Simulation summary

Compound & Space group & Case & Functional & Remark & Result & lab value \\
\hline
orthorhombic TiSi₆C₇ & Imm2 & point defect Ge_Si (site 1 of 3), x_Ge = 16.7% & HISS & - & theoretical largest energy gap near the Fermi level 2.260 eV; theoretical HOMO-LUMO energy gap ΔE_HL 2.260 eV & - \\
cubic indium(III) nitride & - & point defect Zr_In, x_Zr = 12.5% & r2SCAN+rVV10 & - & theoretical largest energy gap near the Fermi level 0.237 eV; theoretical HOMO-LUMO energy gap ΔE_HL 0.000 eV & undoped InN (zincblende, F-43m): band gap = 0.61 eV (direct) \\
hexagonal BaNiO₃ (barium nickelate) & P6₃mc & point defect Pb_Ni, 1 out of 6 & HSE06 & - & theoretical largest energy gap near the Fermi level 3.226 eV; theoretical HOMO-LUMO energy gap ΔE_HL 3.226 eV & - \\
ReOCl4 & I4 & neutral Cl vacancy, 30-atom cell & HISS & - & theoretical largest energy gap near the Fermi level 2.193 eV; theoretical HOMO-LUMO energy gap ΔE_HL 2.193 eV; net μ_spin per cell 6 Bohr magnetons; largest local magnetic moment (spin contribution) 0.810 Bohr magnetons & - \\
rhombohedral IrTe₆I₃ & R3̄c & point defect Cl_I, 1 out of 12 & HSE06+D3 & - & theoretical largest energy gap near the Fermi level 1.540 eV; theoretical HOMO-LUMO energy gap ΔE_HL 1.540 eV & - \\
cubic Cs₂GeBr₆ & Fm3̄m & neutral point defect Br_Ge, cell size N_atoms = 36 & r²SCAN & - & theoretical largest energy gap near the Fermi level 0.481 eV; theoretical HOMO-LUMO energy gap ΔE_HL 0.481 eV & - \\
tetragonal MgZn₂Se₃ (magnesium zinc selenide) & I4̄m2 & point defect Cu_Mg, x_Cu = 11.1% & r²SCAN & - & theoretical largest energy gap near the Fermi level 1.854 eV; theoretical HOMO-LUMO energy gap ΔE_HL 0.000 eV & - \\
SiO2 & Cmc21 & F substituting for O (site 2 of 5), 1 in 16 & r2SCANh & - & theoretical largest energy gap near the Fermi level 5.079 eV; theoretical HOMO-LUMO energy gap ΔE_HL 1.227 eV; net μ_spin per cell 1 Bohr magnetons; largest local magnetic moment (spin contribution) 0.080 Bohr magnetons & undoped SiO2 (phase not stated): band gap = 9.0 eV (300 K) \\
tetragonal Na₂MnSnSe₄ (sodium manganese tin selenide) & I4̄ & point defect Al_Mn, 1 out of 4 & DD-RSH-CAM & doubtful: the k-mesh, or the interpolation on it, may be too coarse & theoretical largest energy gap near the Fermi level 1.959 eV & - \\
open-framework silicon (Si24) & - & point defect W_Si (site 2 of 3), 1 out of 36 & HISS & - & theoretical largest energy gap near the Fermi level 1.258 eV; theoretical HOMO-LUMO energy gap ΔE_HL 1.258 eV; net μ_spin per cell 2 Bohr magnetons; largest local magnetic moment (spin contribution) 1.341 Bohr magnetons & undoped Si (Cmcm): band gap = 1.29 eV (powder, optical absorption edge) \\
β-Sr2SiO4 & P21/c & K substituting for Sr (8-fold site), 1 in 8 & DD-r2SCANH & - & theoretical largest energy gap near the Fermi level 4.633 eV; theoretical HOMO-LUMO energy gap ΔE_HL 2.924 eV; net μ_spin per cell 1 Bohr magnetons; largest local magnetic moment (spin contribution) 0.542 Bohr magnetons & - \\
rhombohedral Sc₄In₃N₇ (scandium indium nitride) & R3 & - & r²SCAN & - & theoretical largest energy gap near the Fermi level 2.215 eV; theoretical HOMO-LUMO energy gap ΔE_HL 2.215 eV & - \\
hexagonal GST-147 & - & point defect Mo_Sb (site 2 of 2), 1 out of 12 & r²SCAN & - & theoretical largest energy gap near the Fermi level 0.269 eV; theoretical HOMO-LUMO energy gap ΔE_HL 0.269 eV & GeSb4Te7 (amorphous): optical gap = 0.5 eV (film, optical transmission) \\
rhombohedral La₂PbSnO₆ (lanthanum lead tin oxide) & R3 & neutral point defect v_Sn, cell size N_atoms = 40 & LDA & - & theoretical largest energy gap near the Fermi level 0.856 eV; theoretical HOMO-LUMO energy gap ΔE_HL 0.856 eV & - \\
stannite Cu₂ZnSiTe₄ & - & point defect Cr_Zn, 1 out of 4 & PBE0-1/3 & doubtful: the run may have ended in a false, metastable or unconverged electronic or spin state & theoretical largest energy gap near the Fermi level 0.883 eV; theoretical HOMO-LUMO energy gap ΔE_HL 0.000 eV & undoped Cu2ZnSiTe4 (stannite, I-42m): band gap = 1.47 eV (300 K, direct) \\
orthorhombic FeSi₂ (iron disilicide) & Cmce & point defect Ru_Fe (site 1 of 2), 1 out of 8 & RS-DDH & - & theoretical largest energy gap near the Fermi level 1.152 eV; theoretical HOMO-LUMO energy gap ΔE_HL 1.152 eV & undoped FeSi2 (β, Cmce): band gap = 0.85 eV (direct, approximate) \\
cation-ordered rock-salt lithium orthoniobate & - & point defect Zn_Li, 1 out of 12 & HISS & - & theoretical largest energy gap near the Fermi level 3.257 eV; theoretical HOMO-LUMO energy gap ΔE_HL 2.331 eV; net μ_spin per cell 1 Bohr magnetons; largest local magnetic moment (spin contribution) 0.494 Bohr magnetons & - \\
orthorhombic Sr₃Sn₂O₇ (strontium tin oxide) & Cmcm & point defect Ag_Sr (8-fold site), 1 out of 6 & HSE06 & - & theoretical largest energy gap near the Fermi level 1.871 eV; theoretical HOMO-LUMO energy gap ΔE_HL 0.724 eV; net μ_spin per cell 1 Bohr magnetons; largest local magnetic moment (spin contribution) 0.360 Bohr magnetons & - \\
monoclinic Sn₃Ge₅Si₄ & Cm & neutral point defect Sn_Si (next to 1 Ge and 3 Sn), cell size N_atoms = 36 & PBE0 & doubtful & theoretical largest energy gap near the Fermi level 0.550 eV; theoretical HOMO-LUMO energy gap ΔE_HL 0.550 eV & - \\
tetragonal AgAl₃As₂Se₂ & P4̄m2 & - & HSE06 & - & theoretical largest energy gap near the Fermi level 2.083 eV; theoretical HOMO-LUMO energy gap ΔE_HL 2.083 eV & - \\
orthorhombic GaF₃ (gallium trifluoride) & Cmcm & neutral point defect v_F (site 2 of 4), cell size N_atoms = 24 & LDA & doubtful: the moment doesn't fit the electron count, so bands are partly filled on this k-mesh & theoretical largest energy gap near the Fermi level 3.403 eV; theoretical HOMO-LUMO energy gap ΔE_HL 0.000 eV & undoped GaF3 (R-3c): band gap = 9.8 eV \\
rhombohedral beta-CuCNS & - & vanadium replacing Cu, x_V = 25% & LDA & doubtful & theoretical largest energy gap near the Fermi level 0.748 eV & undoped CuCNS (beta, hexagonal (rhombohedral), R3m): band gap = 3.6 eV (powder, UV-visible absorption) \\
zircon lutetium orthovanadate & - & point defect H_O, 1 out of 24 & RS-DDH & - & theoretical largest energy gap near the Fermi level 3.023 eV; theoretical HOMO-LUMO energy gap ΔE_HL 3.023 eV; net μ_spin per cell 1 Bohr magnetons; largest local magnetic moment (spin contribution) 0.720 Bohr magnetons & undoped LuVO4 (I41/amd): band gap = 3.8 eV (single crystal) \\
monoclinic CdZn₅O₆ (cadmium zinc oxide) & C2/m & neutral point defect Cd_Zn (site 3 of 3), cell size N_atoms = 24 & HSE06 & - & theoretical largest energy gap near the Fermi level 2.041 eV; theoretical HOMO-LUMO energy gap ΔE_HL 2.041 eV & - \\
orthorhombic In₃Al₃P₂As₄ & C222 & - & HSE06 & - & theoretical largest energy gap near the Fermi level 1.908 eV; theoretical HOMO-LUMO energy gap ΔE_HL 1.908 eV & - \\
Bi₂Te₃ (bismuth(III) telluride) & - & neutral point defect v_Te (site 3 of 3) in a sheet, cell size N_atoms = 30 & HSE12 & - & theoretical largest energy gap near the Fermi level 1.203 eV; theoretical HOMO-LUMO energy gap ΔE_HL 1.203 eV & - \\
MgY2HfO6 & P21/c & - & HISS & - & theoretical largest energy gap near the Fermi level 7.304 eV; theoretical HOMO-LUMO energy gap ΔE_HL 7.304 eV & - \\
trigonal In₆Se₅S & P3m1 & point defect Cl_S, 1 out of 4 & RS-DDH & doubtful & theoretical largest energy gap near the Fermi level 0.669 eV & - \\
orthorhombic Mg₂BiPO₆ & Cmcm & point defect Ge_Bi, 1 out of 4 & HSE06 & - & theoretical largest energy gap near the Fermi level 2.403 eV; theoretical HOMO-LUMO energy gap ΔE_HL 2.403 eV; net μ_spin per cell 1 Bohr magnetons; largest local magnetic moment (spin contribution) 0.198 Bohr magnetons & - \\
Mg2Cd3Se2Te3 & Cm & neutral Li interstitial, 30-atom cell & HSE06 & - & theoretical largest energy gap near the Fermi level 1.800 eV; theoretical HOMO-LUMO energy gap ΔE_HL 0.000 eV & - \\
orthorhombic In₃Ga₃P₄As₂ & Pmm2 & - & HSEsol & - & theoretical largest energy gap near the Fermi level 1.179 eV; theoretical HOMO-LUMO energy gap ΔE_HL 1.179 eV & - \\
magnesium metagermanate ilmenite & - & point defect Mo_Mg, 1 out of 8 & EV93 & - & theoretical largest energy gap near the Fermi level 3.322 eV; theoretical HOMO-LUMO energy gap ΔE_HL 0.000 eV & undoped MgGeO3 (Pbca): optical gap = 5.68 eV (polycrystal, 295 K, diffuse reflectance) \\